When K1 La1 O6 Sn2 (P4/mmm, #123) is calculated with PBE+D3(BJ), the effective mass of electrons is 0.19 mₑ.
We ran GGA-PBEsol on PdNi2GeSi2 (P4mm) (at 4 GPa) and found that its cell volume per atom is 12.4 Å³ per atom.
When Br4 Co1 Cr1 (Cmmm, #65) is calculated with r²SCAN, the average DOS within approximately ±0.2 eV of the Fermi level is 0.676 states/eV per atom, the spin polarisation in the vicinity of the Fermi level is 100 % and the maximum atom-resolved spin moment is 3.292 μ_B.
When ordered Hg$_{0.5}$Zn$_{0.5}$Ga$_{2}$S$_{4}$ (C2, #5) is calculated with PET-OMAD-S (machine-learned potential), the shear modulus (VRH average) is 26.66 GPa, the polycrystalline Young's modulus (Hill) is 66.59 GPa, the Hill-averaged Poisson ratio is 0.249, the longitudinal sound velocity v$_{l}$ (polycrystalline) is 4.194 km/s, the polycrystalline transverse sound velocity is 2.425 km/s and the θ$_{D}$^el is 290.7 K.
When Ba2 O6 Sn1 Ti1 (P4/mmm, #123) is calculated with DFT-LDA, the computed band gap E$_{g}$ is 1.86 eV.
When a 2D form of Co1 Fe1 O4 (+1% biaxial strain in its plane) is calculated with PBE+U, the magnetization M is 0.83 μB per atom.
When Ag1 As2 Ba1 Rh1 (I$\bar{4}$m2, #119) (-1.5% biaxial strain in the (001) plane) is calculated with GGA-PBE (remark: doubtful), the strain perpendicular to the (001) plane is 2.807 %.
When Co1 Ge3 Pt3 Si1 (Pm, #6) is calculated with GGA-PBEsol, the ⟨d⟩ from the Pt site to its 10 NNs is 2.685 Å.
We ran r²SCAN on Al2 O5 V1 (I4$_{1}$/amd, #141) and found that its magnetization M is 0.00 μB per atom.
When Ge1 Pd1 Pt1 (Pm, #6) is calculated with rSCAN, the average DOS within approximately ±0.2 eV of the Fermi level is 0.224 states/eV per atom.
When ordered Sc$_{0.5}$Al$_{0.25}$In$_{0.25}$N (Pmmm, #47) is calculated with GGA-PBEsol, the energy relative to the Pmm2 ordering is -7.082 meV/atom.
When Pb6 S7 Sn1 (R$\bar{3}$m, #166) is calculated with GGA-PBE, the a-axis length is 4.232 Å, the lattice constant c is 72.57 Å, the ρ is 7.021 g/cm^3, the average nearest-neighbor distance is 2.987 Å, the shortest Pb–X distance (X in the first shell) is 2.999 Å and the distance from Pb to its farthest first-shell neighbor is 3.007 Å.
When ordered Hg$_{0.5}$Zn$_{0.5}$S (R3m, #160) (-1.6% biaxial strain in the (11-20) plane) is calculated with GGA-PBE, the cell volume per atom is 23.1 Å³ per atom.
When modderite (cobalt arsenide) (+3% biaxial strain in the (001) plane, other dimensions held) is calculated with GGA-PBE (remark: doubtful), the E$_{strained}$ − E$_{unstrained}$ is 26.03 meV/atom.
When Cu2 In1 O4 Sc1 (P2/m, #10) is calculated with r²SCAN+rVV10, the computed E$_{g}$^dir is 1.738 eV.
When Ge2 O6 Si1 Zr1 (Amm2, #38) is calculated with GGA-PBE, the effective mass of electrons is 0.49 mₑ.
We ran HSE06@PBE on InAlPSb (Pmm2) (+2.25% uniaxial strain along [100], other dimensions held) and found that its computed band gap E$_{g}$ is 0.92 eV.
We ran GGA-PBEsol on AlB2-type hafnium diboride and found that its average DOS within approximately ±0.2 eV of the Fermi level is 0.096 states/eV per atom.
We ran MACE-MPA-0 (machine-learned potential) on CuTe (copper monotelluride) (Fm$\bar{3}$m, #225) (remark: doubtful: it includes the strain energy of another functional's geometry) and found that its enthalpy of formation is 0.00 eV atom⁻¹. Measurements on CuTe (Pmmn) find a formation enthalpy of -23.6 kJ/mol (powder, 298 K, emf).
We ran PBE+D3(BJ) on trigonal selenium and found that its lowest zone-centre optic mode frequency (negative when imaginary) is 127.5 cm⁻¹.
When AgInTe$_{2}$ (silver indium telluride) (R3m, #160) is calculated with PET-MAD-S 1.6 (machine-learned potential), the cell volume per atom is 34.1 Å³ per atom. In experiments on AgInTe2 (I-42d), the volume is 33.02 Å³/atom (diffraction).
We ran GGA-PBEsol on NiO (nickel oxide) (R$\bar{3}$m, #166) and found that its computed band gap E$_{g}$ is 0.70 eV. When it is measured, the band gap is 4.0 eV (powder, O K-edge x-ray emission and absorption).
When Ag3PS4 (Pmn21) is calculated with LAK, the computed E$_{g}$^dir is 1.841 eV. Experiment gives Ag3PS4 (Pmn21) a band gap of 2.43 eV (powder, diffuse reflectance).
We ran GGA-PBE on C1 Rh3 Y1 (Pm$\bar{3}$m, #221) (+3% uniaxial strain along [111]) and found that its lowest zone-centre optic mode frequency (negative when imaginary) is 90.43 cm⁻¹.
We ran GGA-PBEsol on Sc3InN4 (Cmmm) (+2.4% biaxial strain in the (001) plane) and found that its cell volume per atom is 11.9 Å³ per atom.
We ran GGA-PBEsol on K2TaVO6 (P4/mmm) (on the lattice of K2TaNbO6) and found that its average nearest-neighbor distance is 2.124 Å and its ⟨d⟩ from the V site to its 6 NNs is 1.971 Å.
When W2SSe3 (P-6m2) (-2% uniaxial strain along [11-20]) is calculated with PBE+D3(BJ), the cell volume per atom is 19.0 Å³ per atom.
When As2 Sn3 (Pn$\bar{3}$m, #224) is calculated with GGA-PBEsol, the average DOS within approximately ±0.2 eV of the Fermi level is 0.341 states/eV per atom.
When Ta2AsP (P-6m2) (+2% uniaxial strain along [11-20]) is calculated with GGA-PBEsol, the cell volume per atom is 16.4 Å³ per atom.
When Hf1 O8 Si3 (C2, #5) is calculated with HSE, the computed E$_{g}$^dir is 6.867 eV.
When Hf1 N2 Nb1 (P4/mmm, #123) is calculated with GGA-PBEsol, the enthalpy of formation is -1.60 eV atom⁻¹.
When α′-Ag3In (Pm-3m) is calculated with GGA-PBEsol, the lowest zone-centre optic mode frequency (negative when imaginary) is 97.55 cm⁻¹.